DFT results

HISS run on Ba3HfSn2O9 in P-3m1 finished: theoretical largest energy gap near the Fermi level = 5.710 eV, theoretical energy of the lowest unoccupied state relative to the highest occupied state = 5.710 eV
hybrid DFT (HSE06) run on Li2O in Fm-3m, Sn substituting for Li, 3.12% Sn finished: theoretical largest energy gap near the Fermi level = 2.504 eV, theoretical energy of the lowest unoccupied state relative to the highest occupied state = 0.000 eV, cell spin magnetic moment = 1 μ_B, max. atomic spin moment m_s = 0.234 μ_B; vs observed: undoped Li2O (Fm-3m): band gap 8.0 eV (single crystal)
DFT-PBEsol run on Mn2La3Sb3O14 in R-3m, In substituting for Mn (In_{Mn}) (8-fold site), site fraction 1/4 (remark: doubtful: the moment doesn't fit the electron count, so bands are partly filled on this k-mesh) finished: theoretical largest energy gap near the Fermi level = 0.499 eV, theoretical energy of the lowest unoccupied state relative to the highest occupied state = 0.000 eV
DD-r2SCANH run on M-TaGdO4, K substituting for Ta (K_{Ta}), site fraction 1/8 finished: theoretical largest energy gap near the Fermi level = 3.296 eV, theoretical energy of the lowest unoccupied state relative to the highest occupied state = 2.914 eV, cell spin magnetic moment = 52 μ_B, max. atomic spin moment m_s = 6.953 μ_B
hybrid DFT (HSE06) run on MgTa2O6 in P42/mnm, Ge substituting for Ta, 1 in 8 finished: theoretical largest energy gap near the Fermi level = 4.329 eV, theoretical energy of the lowest unoccupied state relative to the highest occupied state = 0.000 eV; vs observed: undoped MgTa2O6 (P42/mnm): band gap 4.28 eV (absorption edge in optical transmission)
hybrid DFT (HSE06) run on B-V2O5, Pt substituting for vanadium (Pt_{V}), x_Pt = 25% (remark: doubtful) finished: theoretical largest energy gap near the Fermi level = 1.092 eV; vs observed: undoped V2O5 (Pmmn): band gap 2.2 eV
hybrid DFT (HSE06) run on Sc6InAlN8 in P-42m, neutral Sc vacancy (site 2 of 3), 32-atom cell (remark: doubtful: the cell, or its vacuum, may be too small for this result) finished: theoretical largest energy gap near the Fermi level = 1.137 eV
DFT (r2SCAN) run on MgBa2B2S6 in C2/m, neutral Ba self-interstitial (Ba_{i}), 33 atoms per supercell finished: theoretical largest energy gap near the Fermi level = 2.306 eV, theoretical energy of the lowest unoccupied state relative to the highest occupied state = 2.306 eV
DFT-PBEsol run on Mg3K2SiP4 in C2, Cu substituting for Mg (Cu_{Mg}) (site 1 of 3), site fraction 1/9 finished: theoretical largest energy gap near the Fermi level = 1.090 eV, theoretical energy of the lowest unoccupied state relative to the highest occupied state = 0.000 eV
HSE06+D3(BJ) run on Bi2Se2ClI in P3m1 finished: theoretical largest energy gap near the Fermi level = 1.579 eV, theoretical energy of the lowest unoccupied state relative to the highest occupied state = 1.579 eV
rVV10 run on ZnP2O4H4 in Pmma, neutral Zn vacancy (V_{Zn}), 44 atoms per supercell finished: theoretical largest energy gap near the Fermi level = 4.025 eV, theoretical energy of the lowest unoccupied state relative to the highest occupied state = 0.000 eV
hybrid DFT (HSE06) run on Si5C3 in I-42m, neutral C vacancy (site 2 of 2), 40-atom cell finished: theoretical largest energy gap near the Fermi level = 0.757 eV, theoretical energy of the lowest unoccupied state relative to the highest occupied state = 0.757 eV
hybrid DFT (HSE06) run on KH3Cu2P2O8F2 in C2/m (remark: doubtful) finished: theoretical largest energy gap near the Fermi level = 3.941 eV
hybrid DFT (HSE06) run on ZnCd4O5 in R3m finished: theoretical largest energy gap near the Fermi level = 1.117 eV, theoretical energy of the lowest unoccupied state relative to the highest occupied state = 1.117 eV; vs observed: Cd0.8Zn0.2O (alloy, Fm-3m): optical gap 2.52 eV (film, Optical gap)
hybrid DFT (HSE06) run on Ga6PAs5 in P31m finished: theoretical largest energy gap near the Fermi level = 1.675 eV, theoretical energy of the lowest unoccupied state relative to the highest occupied state = 1.675 eV
revPBE0 run on PtBa in P63/mmc, Al substituting for Pt (Al_{Pt}), x_Al = 6.25% (remark: doubtful: the k-mesh, or the interpolation on it, may be too coarse) finished: theoretical largest energy gap near the Fermi level = 0.497 eV, theoretical energy of the lowest unoccupied state relative to the highest occupied state = 0.497 eV, cell spin magnetic moment = 1 μ_B, max. atomic spin moment m_s = 0.094 μ_B
HSE12s run on K2S2O5 in P21/m finished: theoretical largest energy gap near the Fermi level = 5.148 eV, theoretical energy of the lowest unoccupied state relative to the highest occupied state = 5.148 eV
B1WC run on InBiO4 in Cmmm, S substituting for O (next to 2 Bi and 1 In), 1 in 16 finished: theoretical largest energy gap near the Fermi level = 1.151 eV
optB86b-vdW run on B2NP in P-4m2 finished: theoretical largest energy gap near the Fermi level = 1.268 eV, theoretical energy of the lowest unoccupied state relative to the highest occupied state = 1.268 eV
DFT-PBEsol run on Al6GaInN8 in P3m1, Si substituting for Al (Si_{Al}) (site 5 of 6), x_Si = 4.17% finished: theoretical largest energy gap near the Fermi level = 0.809 eV, theoretical energy of the lowest unoccupied state relative to the highest occupied state = 0.000 eV
hybrid DFT (HSE06) run on LaAs5 in P21/m, P substituting for As (P_{As}) (5-fold site), site fraction 1/30 finished: theoretical largest energy gap near the Fermi level = 0.214 eV, theoretical energy of the lowest unoccupied state relative to the highest occupied state = 0.214 eV
hybrid DFT (HSE06) run on TiGeO4 in Pmc21, N substituting for O (N_{O}) (next to 2 Ge and 1 Ti), site fraction 1/16 (remark: doubtful) finished: theoretical largest energy gap near the Fermi level = 2.763 eV
hybrid DFT (HSE06) run on SrAg2GeS3Se in P1 finished: theoretical largest energy gap near the Fermi level = 1.251 eV, theoretical energy of the lowest unoccupied state relative to the highest occupied state = 1.251 eV
hybrid DFT (HSE06) run on Sn3TiS4Te4 in Cm, neutral S-on-Sn antisite defect (S_{Sn}) (next to 3 S and 3 Te), 24 atoms per supercell finished: theoretical largest energy gap near the Fermi level = 0.225 eV, theoretical energy of the lowest unoccupied state relative to the highest occupied state = 0.225 eV
r2SCAN0 run on V2AgO6 in P-1 (remark: doubtful) finished: theoretical largest energy gap near the Fermi level = 3.030 eV
evGW0@r2SCAN run on PbCO2Cl in C2/m finished: theoretical largest energy gap near the Fermi level = 5.469 eV, theoretical energy of the lowest unoccupied state relative to the highest occupied state = 5.469 eV
LC-ωPBE run on V5S8 in C2/m finished: theoretical largest energy gap near the Fermi level = 4.845 eV, theoretical energy of the lowest unoccupied state relative to the highest occupied state = 4.845 eV, max. atomic spin moment m_s = 1.879 μ_B; vs observed: ordered moment 1.5 μB (for V, neutron diffraction)
hybrid DFT (HSE06) run on TiPb3O5 in P21, Li substituting for Pb (Li_{Pb}) (site 2 of 3), site fraction 1/12 finished: theoretical largest energy gap near the Fermi level = 2.549 eV, theoretical energy of the lowest unoccupied state relative to the highest occupied state = 1.108 eV, cell spin magnetic moment = 1 μ_B
rev-vdW-DF2 run on SnGeBi2Te5 in R3m, neutral Ge-on-Sn antisite defect (Ge_{Sn}), 36 atoms per supercell finished: theoretical largest energy gap near the Fermi level = 0.262 eV, theoretical energy of the lowest unoccupied state relative to the highest occupied state = 0.262 eV
HSE06+D3(BJ) run on GaIn3Te2Se2 in Pm finished: theoretical largest energy gap near the Fermi level = 0.922 eV, theoretical energy of the lowest unoccupied state relative to the highest occupied state = 0.922 eV
hybrid DFT (HSE06) run on Sc4MgCaO8 in R3m, Bi substituting for Ca (Bi_{Ca}), site fraction 1/4 finished: theoretical largest energy gap near the Fermi level = 4.133 eV, theoretical energy of the lowest unoccupied state relative to the highest occupied state = 0.000 eV
hybrid DFT (HSE06) run on CaPd3Ti4O12 in Im-3, V substituting for Ti, 1 in 8 finished: theoretical largest energy gap near the Fermi level = 1.714 eV, theoretical energy of the lowest unoccupied state relative to the highest occupied state = 1.714 eV, cell spin magnetic moment = 1 μ_B, max. atomic spin moment m_s = 0.983 μ_B